C15 MgZn2 | r²SCAN (remark: without LO-TO splitting) | highest zone-center phonon frequency 278 cm-1
trigonal SiC (P3m1, trigonal), (10-10) plane strained biaxially by -3% | PBE | mean electron effective mass 0.36 m_e; vs experiment: unstrained SiC (α, wurtzite, P63mc): electron mass 0.6 m_e
tetragonal RhPtAl2 (P4/mmm, tetragonal) | SevenNet-0 (machine-learned potential) (remark: doubtful: it relaxed to a cell whose proportions differ from the given one's by over 8%) | bulk modulus 207 GPa
tetragonal ordered HgS0.5Te0.5 (P-4m2, tetragonal) | PBEsol | lowest optical phonon at the zone centre (negative if imaginary) 19.60 cm⁻¹
Pb2ZrHfO6 (Pmm2) | HSE06@PBE | computed band gap 3.2 eV
InAlSb2 (P3m1) | PBEsol | computed smallest direct gap 0.465 eV
tetragonal AgO4I (I-42m, tetragonal), (001) plane strained biaxially by +1% | PBE+D3(BJ) | energy relative to the unstrained cell 0.485 meV/atom | mean in-plane stress, positive in tension 0.629 GPa
monoclinic FeZnPBr (Pm, monoclinic) | PBE | net magnetic moment 0.0 μB/atom
cubic AlB3P4 (P-43m, cubic), uniaxially strained by +3% along [111] | MACE-MPA-0 (machine-learned potential) | volume 14 Å³/atom
SnTaSe4, sheet | PBE | density of states within about 0.2 eV of the Fermi level 0.446 states/eV per atom
orthorhombic SrRuO3 (Imma, orthorhombic) | HSEsol | computed band gap 0.0 eV; vs experiment: SrRuO3 (Pnma): band gap 0 eV (a metal, no gap)
Pb5CdS6 (C2/m) | SevenNet-0 (machine-learned potential) | formation energy -0.5 eV/atom
Y2In3GaN6 (Cm) | PET-MAD-S 1.6 (machine-learned potential) | formation energy -0.7 eV/atom
NbMo2 (P-3m1) | PBEsol | elastic constant C33 341.5 GPa | elastic constant C44 124.7 GPa | Poisson's ratio (Hill average) 0.316 | longitudinal speed of sound in a polycrystal 6.265 km/s | transverse speed of sound in a polycrystal 3.252 km/s | elastic Debye temperature 430.5 K
rhombohedral Sc2InGaO6 (R3, rhombohedral), (0001) in-plane biaxial strain of +1.5%, no out-of-plane cell relaxation | PBEsol | mean electron effective mass 0.41 m_e
tetragonal LaTiO2S (P4/mmm, tetragonal), pressure: 4 GPa | PBE | computed band gap 0.0 eV
Ti3PdSi4 (Pm), -2% biaxial strain in the (001) plane | r²SCAN | density of states within about 0.2 eV of the Fermi level 0.580 states/eV per atom | energy relative to the unstrained cell 7.023 meV/atom | mean in-plane stress, positive in tension -4.098 GPa
ZrNb3Mo2C3 (P3m1) | PBE | density of states within about 0.2 eV of the Fermi level 0.514 states/eV per atom
hexagonal Co3Pd (P-6m2, hexagonal) | EAM (force field) (remark: without LO-TO splitting) | highest zone-center phonon frequency 301 cm-1
triclinic SnGeSi2O8 (P1, triclinic), (001) plane strained biaxially by -1.5% | r²SCAN | energy relative to the unstrained cell 1.684 meV/atom | mean in-plane stress, positive in tension -0.816 GPa
trigonal ordered In0.25Ga0.75Te (P3m1, trigonal) | r2SCAN+D3(BJ) | computed smallest direct gap 0.679 eV
Pd (Fm-3m) | PBEsol | density of states within about 0.2 eV of the Fermi level 2.136 states/eV per atom | mean Fermi velocity 2.930 10⁵ m/s | shear modulus (Hill average) 52.75 GPa | Young's modulus (Hill average) 145.9 GPa | elastic constant C44 77.40 GPa | transverse speed of sound in a polycrystal 2.087 km/s; vs experiment: shear modulus 43 GPa (polycrystal, coarse-grained, fully dense), Young's modulus 117 GPa (fcc), C44 70.77 GPa (single crystal, 220 K), transverse speed of sound 1.958 km/s (298 K, quasi-isotropic)
orthorhombic ordered Sn0.5Si0.5O2 (Cmmm, orthorhombic) | GW (G0W0 from PBE) | computed band gap 3.7 eV
monoclinic Zr5C2N3 (C2/m, monoclinic), applied [010]–[100] shear of +5.4% | SevenNet-0 (machine-learned potential) | energy relative to the unstrained cell 16.35 meV/atom | shear stress 7.714 GPa
trigonal Al2B4N3Sb3 (P3m1, trigonal) | rev-vdW-DF2 | computed band gap 0.0 eV
NaCl-type AgI, (001) plane strained biaxially by +0.8% | PET-OMAD-S+D3(BJ) (machine-learned potential) | volume 26 Å³/atom; vs experiment: unstrained AgI (P6mm): volume 34.45 Å³/atom (diffraction)
BiSbSe3, nanosheet | PBEsol | lattice constant a 4.055 Å | mean distance to the nearest neighbour 2.846 Å | height between the outermost atoms 6.917 Å | shortest distance from Bi to its first shell of neighbours 2.836 Å | longest distance from Bi to its first shell of neighbours 3.051 Å
NiAs-type ScTe | MACE-MPA-0 (machine-learned potential) | volume 26 Å³/atom
rhombohedral CuGaPCl (R3m, rhombohedral) | HSE06 | computed band gap 2.6 eV
AlZrN2 (P-3m1) | vdW-DF-C09 | computed band gap 0.0 eV
Mg5ZnO6 (C2/m), -3.6% uniaxial strain along [100] | PBEsol | volume 9 Å³/atom
tetragonal ordered Zr0.25Ti0.75O2 (P-4m2, tetragonal), (110) plane strained biaxially by -2.4% | GW (G0W0 from PBEsol) | computed smallest direct gap 3.807 eV